r²SCAN gives Zr4BeB7 (P-6m2) an average volume per atom of 10.6 A^3/atom. r2SCAN+rVV10 predicts that SnTiS4 (P-3m1) has an average volume per atom of 21.3 A^3/atom. r²SCAN predicts that CaLi3SbO5 (P-1) has an average volume per atom of 10.7 A^3/atom. r²SCAN predicts that LiNaCl2 (P3m1) has an average volume per atom of 21.9 A^3/atom. r2SCAN+rVV10 gives Hg8Te (P4/m) an average volume per atom of 26.7 A^3/atom. DFT-LDA predicts that LiRb2Si4As5Te2 (Cmc2_1) has an average volume per atom of 26.3 A^3/atom. r²SCAN gives SiC (Pbca) an average volume per atom of 10.8 A^3/atom. In experiments on SiC (51-layer polytype, R3m), the volume is 10.34 Å³/atom (diffraction). r²SCAN predicts that WTiMg3N5 (Cm) has an average volume per atom of 9.9 A^3/atom.